{"formula": "Cu–0.11% Sn with a grain size of 200 nm and Σ5(310) grain boundaries", "xc": "Our DFT code (PBE) with saddles", "solute left in the grains [at%]": 0.053, "segregation energy [eV]": -0.729, "log10 of the lifetime in hours": 2.51}
{"formula": "Si: the Si(001) surface with 2 F and 2 O added, structure 9c992d", "xc": "DFT (r2SCAN)", "energy from the start [eV]": -1.37}
{"formula": "ZrSnGe", "sg": "#129", "xc": "r2SCAN+rVV10", "formation energy [eV/atom]": -0.4}
{"formula": "ThW2Si2C", "sg": "#123", "xc": "DFT (r2SCAN)", "formation energy [eV/atom]": -0.4}
{"formula": "K2PtAs2", "sg": "#63", "xc": "DFT (r2SCAN)", "magnetic moment [μB/atom]": 0.0}
{"formula": "CsPdTe", "sg": "#12", "xc": "r2SCAN+rVV10", "density [g/cm³]": 5.80, "cohesive energy [eV/atom]": 3.26}
{"formula": "SnS doped to 10^19.65 cm⁻³ with sodium, grown at 250 °C in 10^−2 bar of hydrogen with the anion chemical potential a fraction 1 of the way from the anion-poor to the anion-rich limit, and subsequently annealed at 250 °C", "xc": "VASP (PBEsol with hybrid band edges)", "remark": "hydrogen from H2 or its compound with the anion, whichever gives it the lower chemical potential", "log10 of the holes per cm³": 19.65, "log10 of the compensating charge per cm³": 12.57, "supersaturation [eV]": 0.0336}
{"formula": "CdI2-type GeI2", "xc": "HSE06+D3", "calculated band gap [eV]": 2.5, "observed": "band gap 2.59 eV (optical measurement)"}
{"formula": "3R-TaSe2", "sg": "R3m", "xc": "r2SCAN+rVV10", "density [g/cm³]": 8.39, "states at Fermi level [per eV per atom]": 0.47, "observed": "density 8.6 g/cm³ (3R)"}
{"formula": "Ba11Te3Se6F4", "sg": "#166", "xc": "the study of doping limits (r2SCAN+rVV10, against HSE06's band edges)", "n-type doping limit below the conduction-band bottom [eV]": -1.28}
{"formula": "Rb2LiBi", "sg": "#63", "xc": "r2SCAN+rVV10", "magnetic moment [μB/atom]": 0.0}
{"formula": "PbHfF8", "sg": "#65", "xc": "r2SCAN+rVV10", "magnetic moment [μB/atom]": 0.0}